galena (PbS), [001] axis strained uniaxially by +0.8% / rev-vdW-DF2 / mean electron effective mass 0.15 m_e; vs expt.: unstrained PbS (halite, Fm-3m): electron mass = 0.16 m_e (density-of-states)
In2GaAs3 (space group Imm2) / r²SCAN (remark: doubtful: it includes the strain energy of another functional's geometry) / formation energy -0.39 eV/atom
orthorhombic ordered Li4Ba0.5Sr0.5B2O6 (space group #65) / MACE-MPA-0 (machine-learned potential) / bulk modulus 66 GPa
rock-salt ScS / PET-MAD-S 1.6 (machine-learned potential) / formation energy -2.15 eV/atom; vs expt.: formation enthalpy = -413 kJ/mol, or -2.14 eV/atom (NaCl type, 298 K)
monoclinic ordered TiNiGe0.5Si0.5 (space group #11), (010) biaxial strain, ε = +1% / DFT-LDA / energy relative to the unstrained cell 2.391 meV/atom / mean in-plane stress, positive in tension 2.945 GPa
cubic La2CoMnO6 (space group #225) / HSE / calculated band gap 0.00 eV
ReSSe (space group P-6m2) / PBE+D3(BJ) / density of states within about 0.2 eV of the Fermi level 0.854 states/eV per atom / shear modulus (Hill average) 31.44 GPa / Young's modulus (Hill average) 74.64 GPa / elastic constant C11 90.92 GPa / elastic constant C12 -2.98 GPa / elastic constant C13 27.59 GPa
cubic K2Sn2O3 (space group #199) / WC (remark: doubtful) / mean electron effective mass 0.56 m_e
trigonal Si2CGe (space group #156) / GGA-PBEsol / volume 15.0 Å³/atom
monoclinic MoFeAl6 (space group #12), (100) biaxial strain, ε = -1.2% / DFT-LDA / volume 13.4 Å³/atom
B1 ScSb / r2SCAN+SOC (remark: without LO-TO splitting) / highest zone-center phonon frequency 209 cm-1
tetragonal Mg4As2Se (space group #123) / r²SCAN / density of states within about 0.2 eV of the Fermi level 0.391 states/eV per atom
orthorhombic perovskite ScAlO3, (001) biaxial strain, ε = -1.2% / GGA-PBE / volume 9.4 Å³/atom; vs expt.: unstrained ScAlO3 (Pnma): volume = 9.30 Å³/atom (diffraction)
orthorhombic SnBe4SSe4 (space group #44) / PET-MAD-S 1.6 (machine-learned potential) (remark: without LO-TO splitting) / highest zone-center phonon frequency 590 cm-1
zinc-blende ZnS (space group #216), +2% (111) biaxial strain, out-of-plane dimension fixed / GGA-PBE / mean distance to the nearest neighbour 2.376 Å / shortest distance from S to its first shell of neighbours 2.376 Å / longest distance from S to its first shell of neighbours 2.394 Å
ZrN (space group P63/mmc), +1.6% biaxial strain in the (0001) plane / PET-OMAD-S (machine-learned potential) / energy relative to the unstrained cell 9.243 meV/atom / mean in-plane stress, positive in tension 7.845 GPa
KTcO4 (space group I41/a), at 3 GPa / BLYP / calculated smallest direct gap 3.256 eV
HfCo5NiGe6 (space group Cmm2), at 15 GPa / r²SCAN / net magnetic moment 0.07 μB/atom
tetragonal La4Fe3O10 (space group #139) / PBE+U / formation energy -2.87 eV/atom
rhombohedral Li8WO6 (space group #148) / DFT-LDA / volume 8.2 Å³/atom
monoclinic NbW3S3Se5 (space group #6), (001) biaxial strain, ε = +2.4% / PBE+D3(BJ) / lattice constant a 5.797 Å / lattice constant b 3.349 Å / lattice constant c 12.37 Å / density 7.850 g/cm³ / mean distance to the nearest neighbour 2.478 Å / shortest distance from Nb to its first shell of neighbours 2.450 Å
orthorhombic Cu3In5Sn3Sb (space group #38), [010] axis strained uniaxially by +1.6% / PET-OMat-S (machine-learned potential) / volume 24.8 Å³/atom
rhombohedral Ge2Sc2STe4 (space group #160) / vdW-DF-C09 / volume 27.1 Å³/atom
TaNb5N6 (space group P-62m), +1.6% biaxial strain in the (0001) plane / GGA-PBEsol / strain normal to the (0001) plane -0.903 %
cubic BaTiO3 (space group Pm-3m), at 4 GPa, started as Imma / SevenNet-0 (machine-learned potential) / bulk modulus 177 GPa; vs expt.: BaTiO3 (cubic perovskite, Pm-3m) at ambient pressure: bulk modulus = 200 GPa
orthorhombic TaNb2C3 (space group #71), +2% (001) biaxial strain, out-of-plane dimension fixed / DFT-LDA / lowest optical phonon at the zone centre (negative if imaginary) 129.0 cm⁻¹
orthorhombic FePtO3 (space group #63), at a pressure of 4 GPa / GGA-PBE / density of states within about 0.2 eV of the Fermi level 0.606 states/eV per atom / spin polarisation near the Fermi level -98.98 % / largest spin moment on one atom 3.468 μB
rhombohedral ordered HgS0.5Se0.5 (space group #166), using the Pb2SSe cell parameters / TPSS / calculated band gap 0.00 eV
tetragonal ordered SrZr0.5Ti0.5O3 (space group #123) / HSEsol / calculated band gap 3.22 eV
monoclinic CoAu2Ag (space group #12), [100] axis strained uniaxially by +0.8% / GGA-PBEsol / volume 15.5 Å³/atom
monoclinic Zr3Si3N8 (space group #5) / PET-OMAD-S+D3(BJ) (machine-learned potential) (remark: without LO-TO splitting) / highest zone-center phonon frequency 932 cm-1
MoSTe, free-standing 2D crystal, in-plane εxx = εyy = +3% / HSE06@PBE / calculated band gap 1.21 eV